PdAgCuSe4 (Imma) / BEEF-vdW / heat of formation: -0.08 eV atom⁻¹
rhombohedral Pb4GeS2Se3 (R-3m, rhombohedral) / PET-OMat-S (machine-learned potential) (remark: without LO-TO splitting) / top zone-centre optical mode: 221 1/cm
tetragonal ordered PbMgS0.5Se1.5 (P4mm, tetragonal), 1.5 GPa / r²SCAN / V/N: 24.1 Å^3/atom
cubic intermetallic RhCu7 (Fm-3m, cubic), (001) in-plane biaxial strain of -2% / HSE / average DOS within approximately ±0.2 eV of the Fermi level: 0.303 states/eV per atom / E_strain: 3.721 meV per atom / average in-plane normal stress (+ tensile, − compressive): -2.911 GPa
monoclinic ScBiO3 (scandium bismuth oxide) (Cc, monoclinic), 10 GPa / PET-MAD-S 1.6 (machine-learned potential) / V/N: 12.6 Å^3/atom; vs experiment: ScBiO3 (C2) at ambient pressure: volume 13.73 Å³/atom (diffraction)
monoclinic W2Sn3Se10 (tungsten tin selenide) (C2/m, monoclinic) / r2SCAN+rVV10 / V/N: 24.7 Å^3/atom
IrCo11 (P-62m) / GGA-PBEsol / magnetic moment: 1.52 μB per atom
tetragonal intermetallic Sr3Ga (P4/mmm, tetragonal) / vdW-DF3-opt2 (remark: doubtful) / avg. Fermi velocity v_F: 3.061 10⁵ m/s
Ru3CoPtNi (P4mm) / GGA-PBEsol / magnetic moment: 0.19 μB per atom
tetragonal intermetallic CoTi3Cu4 (P4mm, tetragonal) / GGA-PBEsol / V/N: 12.8 Å^3/atom
orthorhombic intermetallic TaTiIr10 (Pmmm, orthorhombic), (001) in-plane biaxial strain of +1% / r²SCAN / longest Ti–X distance (X = first-shell neighbor): 2.766 Å / ε_zz (z normal to the (001) plane): -0.878 %
trigonal ordered Ga0.5Al0.5P0.25As0.75 (P3m1, trigonal), uniaxial strain ∥ [0001]: +1% / GFN1-xTB (tight binding) / V/N: 22.8 Å^3/atom
GeP2 (Pa-3) / TM / V/N: 17.0 Å^3/atom
orthorhombic ordered PbGe0.75Sn0.25 (Cmm2, orthorhombic) / TASK / average DOS within approximately ±0.2 eV of the Fermi level: 0.193 states/eV per atom
rhombohedral COTe (R3m, rhombohedral), 0.5 GPa / r²SCAN / conduction-band effective mass: 1.07 mₑ
cubic SrNbF6 (strontium niobium fluoride) (Fm-3m, cubic), uniaxial strain ∥ [110]: -1.2% / GGA-PBEsol / power reflection coefficient at 589 nm: 3.031 % / refractive index at a wavelength of 589 nm: 1.422 / 589 nm extinction coefficient: 0.003 / refractive index at a wavelength of 193 nm: 2.068 / 193 nm extinction coefficient: 0.043